DFT results

formula & space group & system & functional & remark & V/N [Å^3/atom] & measured \\
\hline
beryllium mercury zinc selenide BeHgZn2Se4 & R3m, rhombohedral & - & PET-OMAD-S (machine-learned potential) & - & 22 & - \\
C14H10Cl4FeO2S7 & P-1, triclinic & at 4 GPa & MACE-MPA-0+D3(BJ) (machine-learned potential) & - & 12 & C14H10Cl4FeO2S7 (P-1) at ambient pressure: volume 14.71 Å³/atom (296 K, diffraction) \\
iridium germanide IrGe & Pnma, orthorhombic & at 6 GPa & r2SCAN & - & 15 & IrGe (Pnma) at ambient pressure: volume 15.37 Å³/atom (diffraction) \\
Ti2MnF9 & P-3m1 & - & r2SCAN & - & 15 & - \\
manganese germanide MnGe & P6/mmm, hexagonal & - & BEEF-vdW & - & 15 & - \\
Co7Ga3 intermetallic & C2/m, monoclinic & - & HSE06 & doubtful & 12 & - \\
sodium thorium arsenide Na2ThAs2 & P-3m1, trigonal & - & r2SCAN & - & 26 & - \\
Ba2IrPdIn4 intermetallic & Amm2, orthorhombic & - & r2SCAN & - & 27 & - \\
Cu7Cd intermetallic & Fm-3m, cubic & uniaxial strain ε = +0.75% along [001] & PBEsol & - & 12 & - \\
Rb2SrCaAsP & Pm & - & r2SCAN & - & 36 & - \\
TiAlMo5 intermetallic & Fmm2, orthorhombic & at 3 GPa & PBEsol & - & 15 & - \\
CuAlS2 & P1 & - & PBEsol & - & 18 & CuAlS2 (I-42d): volume 18.57 Å³/atom (diffraction) \\
TiNiZn5 intermetallic & P4/mmm, tetragonal & (001) biaxial strain, ε = +1.6% & SevenNet-l3i5 (machine-learned potential) & - & 15 & - \\
MgCd2Cl6 & C2/m & - & rVV10 & - & 24 & - \\
Au2CdGeSe4 & Amm2 & - & MACE-MPA-0 (machine-learned potential) & - & 27 & - \\
TiPt3 & Pmmn & - & PBEsol & - & 15 & TiPt3 (P-3m1): volume 14.61 Å³/atom (diffraction) \\
Au2HgSiS2Se2 & Fmm2, orthorhombic & - & PBEsol & - & 23 & - \\
calcium scandium bismuth oxide Ca2ScBiO6 & Fm-3m, cubic & - & SevenNet-0 (machine-learned potential) & - & 14 & - \\
Ir2Ni intermetallic & P-3m1, trigonal & - & HSE12s & - & 13 & - \\
tungsten titanium molybdenum sulfide WTiMo2S8 & Imm2, orthorhombic & - & r2SCAN+rVV10 & - & 18 & - \\
rubidium praseodymium sulfide RbPrS2 & R-3m, rhombohedral & - & PBEsol & - & 28 & volume 29.44 Å³/atom (293 K, diffraction) \\
InAlPAs & Pmm2, orthorhombic & at 6 GPa & PET-OMAD-S (machine-learned potential) & - & 22 & - \\
lanthanum bismuth selenide La3BiSe2 & P-3m1, trigonal & - & BEEF-vdW & - & 32 & - \\
V7Rh intermetallic & I4/mmm, tetragonal & - & r2SCAN & - & 13 & - \\